Formula, Space group, Case, Functional, Remark, Result, measured
YScAlN3, "P3m1, no. 156", [1-100] axis strained uniaxially by +1.6%, DFT (r2SCAN), -, unit cell dimension a 3.227 angstrom; c lattice constant 7.746 angstrom; crystallographic density Dx 4.878 g/cm3; average nearest-neighbor distance ⟨dNN⟩ 2.210 angstrom; minimum first-shell coordination distance d_min of N 2.133 angstrom; maximum first-shell N–neighbour separation r_max 2.372 angstrom, -
CsKCu2Cd2S4, "Cmm2, no. 35", -, LDA+U, -, atomic volume 23.5 A^3/atom, -
Ba2CaGeTe4, "P2/m, no. 10", -, DFT (PBEsol), -, hole effective mass mh* harmonically averaged over directions 0.419 m_e; G_Hill 21.44 GPa; isotropic Young's modulus in the Voigt–Reuss–Hill (VRH) scheme 54.22 GPa; ν (Hill average) 0.265; polycrystalline longitudinal elastic wave velocity vl 3.540 km/s, -
Au, Fm-3m, +3% uniaxial strain along [110], WC, -, computed bandgap energy 0.00 eV, "unstrained Au (Fm-3m): band gap = 0 eV (a metal, no gap)"
BiGaSe3, "R3m, no. 160", -, vdW-DF3-opt1, -, computed smallest direct gap 0.646 eV, -
ZrNiAgAl, "P-6m2, no. 187", -, BLYP, -, mean density of states in a window of roughly ±0.2 eV centred on EF 0.561 states/eV per atom, -
Sc3TiZn4, "P4/mmm, no. 123", -, DFT (PBEsol), doubtful, electron-phonon interaction constant lambda 0.288, -
TaW2Ti, C2/m, -, hybrid DFT (HSE06), -, wavenumber of the lowest-lying optical phonon at the Brillouin zone centre (negative if imaginary) 121.3 1/cm, -
Fr2YInI6, Fm-3m, -, DFT (r2SCAN), -, unit cell dimension a 12.67 angstrom; crystallographic density Dx 4.605 g/cm3; average nearest-neighbor distance ⟨dNN⟩ 3.342 angstrom, -
CuAuIn2, "P4/mmm, no. 123", under 10 GPa, DFT (r2SCAN), -, mean density of states in a window of roughly ±0.2 eV centred on EF 0.264 states/eV per atom, -
Cd2SiTe4, I-42m, -, DFT (PBEsol), without LO-TO splitting, maximum zone-center phonon frequency (no LO-TO splitting) 359 1/cm, -
Mg3Y6Cu2Ni, "Cmmm, no. 65", -, DFT (PBEsol), -, heat of formation -0.18 eV atom⁻¹, -